When MgCd4Te5 [I-4m2] is calculated with DFT (r2SCAN), the lattice parameter a is 4.629 Å, the unit cell dimension c is 32.62 Å, the crystallographic density Dx is 5.283 g/cc and the average distance from each atom to its closest neighbor is 2.827 Å.
We ran hybrid DFT (HSE06) on Zn2Hg2BeTe5 [R3m] and found that its calculated Eg^dir is 0.917 eV and its orientationally averaged effective hole mass (harmonic average) is 0.207 m₀.
When AlSe [Fm-3m] is calculated with PET-OMAD-S (machine-learned potential) (remark: doubtful: it includes the strain energy of another functional's geometry), the relative energy E_rel (reference: R3m structure) is 199.7 meV/atom.
When CsRbV2N4 [F-43m] is calculated with HSE12s, the atomic volume is 17.2 Å^3/atom.
When Ag2LuLaO2 [Imma] is calculated with MACE-MPA-0 (machine-learned potential) (remark: doubtful: the cell and its end members may not have kept one structure), the ΔE_mix vs. P4/nmm LaAgO and P4/nmm LuAgO is 10.34 meV/atom.
We ran hybrid DFT (HSE06) on Sr2CoAuP2 [P-6m2] (remark: doubtful) and found that its ΔEf is -0.80 eV atom⁻¹.
We ran r²SCAN+D3(BJ) on Cu2Sc2Sr3O5Se2 [I4/mmm] (remark: without LO-TO splitting) and found that its highest optical phonon frequency at Γ is 758 cm-1.
When WSSe [P-3m1] (-2.4% biaxial strain in the (0001) plane) is calculated with r²SCAN+D3(BJ), the calculated Eg^dir is 2.121 eV. Experimentally, WSSe (alloy, P63/mmc) has an optical gap of 1.77 eV (1 layer, micro-photoluminescence peak).
When magnesium selenide [P42/mnm] is calculated with hybrid DFT (HSE06), the atomic volume is 27.4 Å^3/atom.
We ran DFT (PBEsol) on Ir2CuAl [P4/mmm] and found that its elastic Debye temperature θD is 377.0 K.
We ran PET-OMAD-S (machine-learned potential) on Al4InP5 [R3m] and found that its elastic stiffness coefficient c44 is 33.86 GPa, its isotropic Poisson ratio (VRH) is 0.287, its empirically estimated Vickers hardness is 5.892 GPa, its longitudinal acoustic velocity (polycrystalline average) is 6.673 km s⁻¹, its polycrystalline transverse sound velocity is 3.648 km s⁻¹ and its elastic Debye temperature θD is 436.3 K.
We ran MACE-MPA-0 (machine-learned potential) on CuPdPtHf [I-4m2] (biaxially strained by +1.6% in the (001) plane) and found that its atomic volume is 15.9 Å^3/atom.
We ran BEEF-vdW on In3Sc [Fm-3m] and found that its atomic volume is 25.8 Å^3/atom. When In3Sc (Pm-3m) is measured, the volume is 22.18 Å³/atom (diffraction).
We ran DFT (r2SCAN) on Ru2Cu [P-6m2] and found that its total magnetic moment per atom is 0.17 μB/atom.
When Cd2SiTe4 [I-42m] (using the Mg2SiTe4 cell parameters) is calculated with GAM (remark: without LO-TO splitting), the highest optical phonon frequency at Γ is 354 cm-1.
We ran MS2 on BaPtTe6 [P-1] (remark: doubtful: it includes the strain energy of another functional's geometry) and found that its ΔEf is -0.46 eV atom⁻¹.
When Nb4CN3 [P2/m] is calculated with BEEF-vdW, the atomic volume is 10.9 Å^3/atom.
When Ta2SiP [P4mm] is calculated with r²SCAN+D3(BJ)-ATM, the average DOS within approximately ±0.2 eV of the Fermi level is 0.451 states/eV per atom, the Fermi-surface average of vF is 4.753 10⁵ m/s, the direction-averaged ωp is 4.574 eV, the Drude plasma frequency for light polarized in the basal plane is 5.189 eV, the bare c-axis plasma frequency ωp,c is 2.985 eV and the ⟨ρλ⟩ (orientational average) is 13.36 10⁻¹⁶ Ω m².
We ran DFT (PBEsol) on La4Se3S3 [Pmc21] and found that its average electron effective mass is 0.43 m₀.
We ran hybrid DFT (HSE06) on WNb5C3N3 [P3m1] and found that its atomic volume is 10.6 Å^3/atom.
We ran optB88-vdW on Pt2SrBaAs2 [P-3m1] and found that its atomic volume is 25.2 Å^3/atom.
When InAu3 [Pm-3m] is calculated with SG4, the atomic volume is 17.9 Å^3/atom. In experiments on InAu3 (Pmmn), the volume is 17.98 Å³/atom (diffraction).
When ZnTaZr [Imma] (using the ZrTaAl cell parameters) is calculated with DFT (PBEsol), the average DOS within approximately ±0.2 eV of the Fermi level is 1.065 states/eV per atom, the direction-averaged ωp is 3.037 eV and the ⟨ρλ⟩ (orientational average) is 15.49 10⁻¹⁶ Ω m².
When Li2TeIBr5 [Cm] (+1% uniaxial strain along [100]) is calculated with ωB97X, the calculated Eg^dir is 6.707 eV.
We ran rVV10 on Re2S2SeTe [P3m1] (remark: without LO-TO splitting) and found that its highest optical phonon frequency at Γ is 366 cm-1.
When ScGeIO6 [P312] is calculated with DFT (r2SCAN), the ΔEf is -1.38 eV atom⁻¹.
We ran DFT (r2SCAN) on MgCa3Te4 [P-43m] (remark: doubtful) and found that its orientationally averaged effective hole mass (harmonic average) is 4.839 m₀.
When Pt2TiS6 [C2/m] is calculated with r²SCAN+D3(BJ), the atomic volume is 19.6 Å^3/atom.
We ran hybrid DFT (HSE06) on Al4InN5 [I-4m2] and found that its average electron effective mass is 0.31 m₀.
We ran DFT (PBEsol) on L21 AlFeCo2 (ε_[111] = +0.75%, uniaxial) and found that its atomic volume is 11.2 Å^3/atom.
When LuAP [P21/m] is calculated with optB88-vdW, the calculated energy band gap is 4.11 eV.
When Rb2PbAs2 [Ibam] is calculated with hybrid DFT (HSE06), the frequency of the highest optical mode at Γ in the computed cell is 196.2 cm-1.